Simulation summary

r2SCAN+U predicts that K$_{2}$CoTe$_{3}$O$_{12}$ in #166 has a largest atomic moment of 0.97 μB, a magnetisation of 0.00 T and a lead of parallel spins over the best other order of -2 meV per magnetic atom. HSE06 hybrid DFT gives Ni2SiO4 in Fd-3m a largest atomic moment of 1.72 μB, a magnetisation of 0.00 T and a lead of parallel spins over the best other order of -1 meV per magnetic atom. As measured, Ni2SiO4 (Pnma) has an ordered moment of 2.08 μB (for Ni, the larger of two sites' moments, at 2 K, by neutron diffraction, on a powder). r2SCAN meta-GGA predicts that CoMnO$_{2}$ in #166 has a largest atomic moment of 4.12 μB and a magnetisation of 0.00 T. r2SCAN meta-GGA gives MgFePd$_{2}$ in #139 a largest atomic moment of 3.39 μB, a magnetisation of 0.72 T, a size of the spin polarisation at Fermi level of 61 % and a lead of parallel spins over the best other order of 29 meV per magnetic atom. r2SCAN+rVV10 predicts that Ti14V8SiCH3Se42 in R3 (remark: the magnetic order is undecided) has a largest atomic moment of 2.07 μB, a magnetisation of 0.05 T, a size of the spin polarisation at Fermi level of 26 % and a lead of parallel spins over the best other order of -8 meV per magnetic atom. r2SCAN meta-GGA predicts that Gd$_{4}$Hf$_{3}$O$_{12}$ in #146 (remark: the magnetic order is undecided) has a largest atomic moment of 6.83 μB, a magnetisation of 0.00 T and a lead of parallel spins over the best other order of -2 meV per magnetic atom. r2SCAN meta-GGA predicts that ScZr$_{2}$N$_{2}$ in #166 (remark: the magnetic order is undecided) has a largest atomic moment of 0.06 μB, a magnetisation of 0.07 T and a size of the spin polarisation at Fermi level of 35 %. r2SCAN meta-GGA gives TiFeSb in #216 a largest atomic moment of 2.06 μB, a magnetisation of 0.21 T and a size of the spin polarisation at Fermi level of 85 %. r2SCAN+rVV10 gives Hf3TiGe7TcF32 in Cm (remark: the magnetic order is undecided) a largest atomic moment of 3.49 μB, a magnetisation of 0.09 T and a lead of parallel spins over the best other order of 0.0 meV per magnetic atom. r2SCAN meta-GGA gives LiLa$_{2}$CoO$_{6}$ in #87 (remark: the magnetic order is undecided) a largest atomic moment of 1.40 μB, a magnetisation of 0.21 T and a lead of parallel spins over the best other order of 1 meV per magnetic atom. r2SCAN meta-GGA gives Mn$_{3}$Fe$_{2}$GaGe$_{2}$ in #63 a largest atomic moment of 3.51 μB, a magnetisation of 1.56 T, a size of the spin polarisation at Fermi level of 18 % and a lead of parallel spins over the best other order of 35 meV per magnetic atom. r2SCAN meta-GGA predicts that Ti$_{2}$V$_{2}$Au$_{6}$N$_{3}$ in #166 has a largest atomic moment of 1.05 μB, a magnetisation of 0.00 T, a size of the spin polarisation at Fermi level of 0.00 % and a lead of parallel spins over the best other order of -65 meV per magnetic atom. r2SCAN meta-GGA predicts that ZrAgHg in #62 has a largest atomic moment of 0.47 μB, a magnetisation of 0.00 T, a size of the spin polarisation at Fermi level of 0.00 % and a lead of parallel spins over the best other order of -17 meV per magnetic atom. r2SCAN+rVV10 gives CsSr$_{5}$N$_{10}$ in #65 a largest atomic moment of 0.25 μB, a magnetisation of 0.00 T and a size of the spin polarisation at Fermi level of 0.00 %. r2SCAN+rVV10 gives K$_{2}$Ti$_{3}$Sb$_{2}$Te$_{2}$ in #164 (remark: the magnetic order is undecided) a largest atomic moment of 0.66 μB, a magnetisation of 0.05 T, a size of the spin polarisation at Fermi level of 51 % and a lead of parallel spins over the best other order of 0.0 meV per magnetic atom. r2SCAN meta-GGA gives FePd in #123 a largest atomic moment of 3.17 μB, a magnetisation of 1.37 T, a size of the spin polarisation at Fermi level of 60 % and a lead of parallel spins over the best other order of 5 meV per magnetic atom. In the lab, Fe0.5Pd0.5 (alloy, disordered fcc, Fm-3m) shows an ordered moment of 3 μB (for Fe, approximate, neutron diffraction). In the lab, FePd (L1_0, P4/mmm) shows a saturation magnetisation of 1.382 T (298 K).